Computed values

Calculations on Na₂Pb₂Cl₃I₃ (#115) (at 0.5 GPa) with PBE (remark: doubtful) yield a CBM effective mass of 0.44 m0.
Calculations on monoclinic NiWO₄ (opposite spins on successive (001) layers) with vdW-DF yield a calculated bandgap of 1.06 eV. Experimentally, NiWO4 (wolframite, P2/c) has a band gap of 2.97 eV.
Calculations on HfCo₆Ge₆ (#191) with PBE yield a near-Fermi-level density of states (DOS, window half-width ≈ 0.4 eV) of 0.682 states/eV per atom.
Calculations on Ba₂YInSe₅ (#36) (biaxial ε∥ = -0.5%, (001) plane) with r2SCAN yield a calculated min. direct gap of 1.647 eV. Experiment gives unstrained Ba2YInSe5 (Cmc21) a band gap of 2.31 eV (powder, diffuse reflectance).
Calculations on CsCl-type YRh (at 4 GPa) with revPBE (remark: doubtful) yield a near-Fermi-level density of states (DOS, window half-width ≈ 0.2 eV) of 0.526 states/eV per atom and an average vF of 4.921 10⁵ m/s.
Calculations on an atomically thin sheet of TiSnSe₄ (keeping the HfSnSe₄ lattice) with PBEsol (remark: doubtful) yield a near-Fermi-level density of states (DOS, window half-width ≈ 0.2 eV) of 0.268 states/eV per atom.
Calculations on In6AlGaS8 (Amm2) with r2SCAN yield a CBM effective mass of 0.41 m0.
Calculations on CaMgOS (#8) with r2SCAN (remark: doubtful: it includes the strain energy of another functional's geometry) yield a total-energy difference E − E(ordered R3m) of -37.97 meV per atom.
With PET-OMat-S (machine-learned potential), we obtain for cubic Laves phase ScNi₂ a cell volume per atom of 13.7 Å³/atom. As measured, it has a volume of 13.72 Å³/atom (diffraction).
With PBEsol, we obtain for YGaO3 (C2/m) a CBM effective mass of 0.39 m0.
With PBEsol, we obtain for SrMnCoAs2 (I-4m2) (+1.6% biaxial strain in the (001) plane) (remark: doubtful) a strain energy Es of -0.316 meV per atom.
Calculations on KAgBr₂ (#164) with r2SCAN yield a formation energy from the elements of -1.27 eV atom⁻¹.
With GFN1-xTB (tight binding), we obtain for famatinite Ga₃AlAs₄ a lowest ω_opt(Γ) (< 0 if imaginary) of 58.67 cm-1.
Calculations on TaNb₃N₄ (#156) (at 9 GPa) with r2SCAN yield a near-Fermi-level density of states (DOS, window half-width ≈ 0.2 eV) of 0.478 states/eV per atom.
With PW91, we obtain for InCu₇O₄ (#10) (at 2 GPa) a cell volume per atom of 13.9 Å³/atom.
With HSE06, we obtain for Hg₂Mn₄Se₅Te (#156) a magnetic moment per atom of 1.67 μ_B/atom.
With PBE, we obtain for K₂NaGaAs₂ (#72) a cell volume per atom of 28.3 Å³/atom. In the lab, K2NaGaAs2 (Ibam) shows a volume of 27.31 Å³/atom (diffraction).
With PBE, we obtain for MnPtAgGa (#216) a magnetic moment per atom of 1.00 μ_B/atom.
With LDA, we obtain for Hf₃ZrO₈ (#25) (+1% [001] uniaxial strain, lateral dimensions fixed) an average nearest-neighbor distance of 2.052 Å, a shortest Zr–neighbor distance in the first coordination shell of 2.065 Å and a distance from Zr to its farthest first-shell neighbor of 2.353 Å.
With PBEsol, we obtain for RhCo2 (P-3m1) a magnetic moment per atom of 1.14 μ_B/atom.
Calculations on SnGe₉ (#44) with PBE yield a formation energy from the elements of 0.02 eV atom⁻¹.
Calculations on cubic Si₃N₄ (at 3 GPa) with PBEsol yield a static k value of 12.3. Experiment gives Si3N4 (amorphous) at ambient pressure a static permittivity of 7 (low-frequency).
Calculations on H2NiO2 (P-3m1) (at 0.5 GPa) with LDA+U yield a magnetic moment per atom of 0.40 μ_B/atom.
With SevenNet-0 (machine-learned potential), we obtain for SmMn2AlAs (I4mm) a lowest ω_opt(Γ) (< 0 if imaginary) of 103.5 cm-1.
With PBEsol, we obtain for Ru₅Rh₃ (#229) (remark: doubtful) a near-Fermi-level density of states (DOS, window half-width ≈ 0.2 eV) of 1.897 states/eV per atom.
Calculations on Pb₅CdTe₆ (#12) with PBE (remark: without LO-TO splitting) yield a top zone-centre optical mode of 112 cm-1.
Calculations on pyroxene NaMnGe₂O₆ with PBE+U yield a formation energy from the elements of -2.11 eV atom⁻¹.
With PBE, we obtain for c-TiS₂ (biaxial ε∥ = +1.5%, (001) plane) (remark: without LO-TO splitting) a top zone-centre optical mode of 363 cm-1.
With LDA, we obtain for SiSn (#186) (biaxial ε∥ = -0.5%, (0001) plane) a strain energy Es of 0.655 meV per atom and a ⟨σ∥⟩ (tension positive) of -0.791 GPa.
With MACE-MPA-0 (machine-learned potential), we obtain for SnSiO₄ (#4) (biaxial ε∥ = +0.8%, (100) plane) a strain energy Es of 0.333 meV per atom and a ⟨σ∥⟩ (tension positive) of 0.373 GPa.
With AM05, we obtain for an atomically thin sheet of MoSe₂ an electron affinity χ of 3.77 eV.
With PET-MAD-S 1.6 (machine-learned potential), we obtain for HgTe₂I (#51) a cell volume per atom of 34.8 Å³/atom.